{"compound": "ordered MgSe0.5Te0.5", "space_group": "R-3m", "system": "under biaxial strain of -2.4% in the (0001) plane, other dimensions fixed", "method": "DFT-r2SCAN", "calculated smallest direct gap [eV]": 1.953}
{"compound": "CdGaSbTe", "space_group": "R3m", "system": "keeping the HgGaSbTe lattice", "method": "evGW0@r2SCAN", "calculated smallest direct gap [eV]": 0.813}
{"compound": "CuAu-I ordered In0.5Ga0.5As", "space_group": "P-4m2", "method": "PBE0-1/3", "calculated smallest direct gap [eV]": 1.713, "experiment": "In0.5Ga0.5As (alloy, F-43m): band gap 0.72 eV (polycrystal, 300 K, direct, n = 5e16 to 2.5e18 cm-3, photoconductivity)"}
{"compound": "BeAu2Br4", "space_group": "I-42m", "method": "SCAN+rVV10", "calculated smallest direct gap [eV]": 1.163}
{"compound": "HfPtS4", "space_group": "P-3m1", "method": "r2SCAN+D3(BJ)", "calculated smallest direct gap [eV]": 1.598}
{"compound": "MoSnO4", "space_group": "P2_13", "system": "biaxially strained by +3% in the (001) plane", "method": "DD-RSH-CAM", "calculated smallest direct gap [eV]": 4.949}
{"compound": "In3BP4", "space_group": "R3m", "method": "DFT-HSE06", "calculated smallest direct gap [eV]": 0.415}
{"compound": "ZrSSe", "space_group": "P2_1/m", "method": "r2SCAN+SOC", "calculated smallest direct gap [eV]": 1.004}
{"compound": "Tl2ZnF4", "space_group": "I4/mmm", "method": "HSEsol", "calculated smallest direct gap [eV]": 4.663, "elastic constant C11 [GPa]": 80.49, "elastic constant C12 [GPa]": 32.72, "elastic constant C13 [GPa]": 28.03, "elastic constant C33 [GPa]": 51.98, "elastic constant C44 [GPa]": -2.18}
{"compound": "ordered Hg0.75Mg0.25S", "space_group": "P-43m", "method": "optB86b-vdW", "calculated smallest direct gap [eV]": 0.375}
{"compound": "CaC2", "space_group": "P42/mnm", "method": "rVV10", "calculated smallest direct gap [eV]": 2.379}
{"compound": "InGa2B2As5", "space_group": "R3m", "system": "pressure: 6 GPa", "method": "DFT-HSE06", "calculated smallest direct gap [eV]": 0.341}
{"compound": "MgS", "space_group": "P4_2/mnm", "method": "DFT-HSE06", "calculated smallest direct gap [eV]": 4.494}
{"compound": "Ba2SeH2", "space_group": "I4/mmm", "system": "under biaxial strain of +1% in the (100) plane, other dimensions fixed", "method": "DFT-HSE06", "calculated smallest direct gap [eV]": 2.905, "energy relative to the unstrained cell [meV/atom]": 1.366, "mean in-plane stress, positive in tension [GPa]": 0.877}
{"compound": "InHI", "space_group": "Immm", "method": "M05-2X", "calculated smallest direct gap [eV]": 4.144}
{"compound": "Ag2VPO6", "space_group": "C2/m", "system": "at 8 GPa", "method": "DFT-HSE06", "calculated smallest direct gap [eV]": 3.199}
{"compound": "stannite Cu2CdSiTe4", "system": "biaxially strained by +2% in the (110) plane", "method": "GW (G0W0 from HSE06)", "calculated smallest direct gap [eV]": 1.077}
{"compound": "BaSrSn", "space_group": "F-43m", "method": "DFT (LDA)", "calculated smallest direct gap [eV]": 0.194}
{"compound": "h-BN", "space_group": "P63/mmc", "system": "+3.6% uniaxial strain along [1-100], other dimensions held", "method": "B3PW91", "calculated smallest direct gap [eV]": 6.116, "experiment": "BN (hexagonal (h-BN), P63/mmc): smallest direct gap 6.45 eV (film, doped, 300 K, photocurrent excitation spectroscopy)"}
{"compound": "ZrIrSb", "space_group": "F-43m", "method": "DFT-PBEsol", "calculated smallest direct gap [eV]": 1.818, "experiment": "smallest direct gap 1.9 eV (powder, diffuse reflectance)"}
{"compound": "Na2CaCl4", "space_group": "Cmmm", "method": "DFT-HSE06", "calculated smallest direct gap [eV]": 6.750}
{"compound": "chalcopyrite CuGaS2", "space_group": "I-42d", "system": "under biaxial strain of +1.5% in the (001) plane, other dimensions fixed", "method": "evGW0@PBEsol", "calculated smallest direct gap [eV]": 1.710, "experiment": "unstrained CuGaS2 (I-42d): band gap 2.43 eV"}
{"compound": "AgLiHgSiS4", "space_group": "I-4", "method": "DFT-HSE06", "calculated smallest direct gap [eV]": 2.476}
{"compound": "Al2BP2As", "space_group": "I-4m2", "method": "DFT-PBEsol", "calculated smallest direct gap [eV]": 0.681}
{"compound": "CsCuTe", "space_group": "P63/mmc", "method": "DFT-HSE06", "calculated smallest direct gap [eV]": 1.498}
{"compound": "CaBiAsO6", "space_group": "P312", "method": "DFT-r2SCAN", "calculated smallest direct gap [eV]": 2.413}
{"compound": "Rb2GeF4Br2", "space_group": "I4/mmm", "method": "DFT-HSE06", "calculated smallest direct gap [eV]": 5.422}
{"compound": "MgTlBiCl6", "space_group": "P312", "method": "RS-DDH", "calculated smallest direct gap [eV]": 5.521}
{"compound": "Sc3BiSeTe5", "space_group": "Cm", "system": "+2% biaxial strain in the (100) plane, other dimensions held", "method": "DFT (LDA)", "calculated smallest direct gap [eV]": 0.708}
{"compound": "Sr3Sc2Au2O5Se2", "space_group": "I4/mmm", "method": "DFT-r2SCAN", "calculated smallest direct gap [eV]": 0.853}
{"compound": "hexagonal InN", "system": "+1.5% [1-100]/[0001] shear strain", "method": "DFT-r2SCAN", "remark": "doubtful: the gap is so narrow that the bands may be crossed or inverted", "calculated smallest direct gap [eV]": 0.062, "experiment": "unstrained InN (wurtzite, P63mc): band gap 0.69 eV (0 K)"}
{"compound": "ordered Mg0.25Cd0.25Zn0.5O", "space_group": "P3m1", "method": "DFT-HSE06", "calculated smallest direct gap [eV]": 1.913}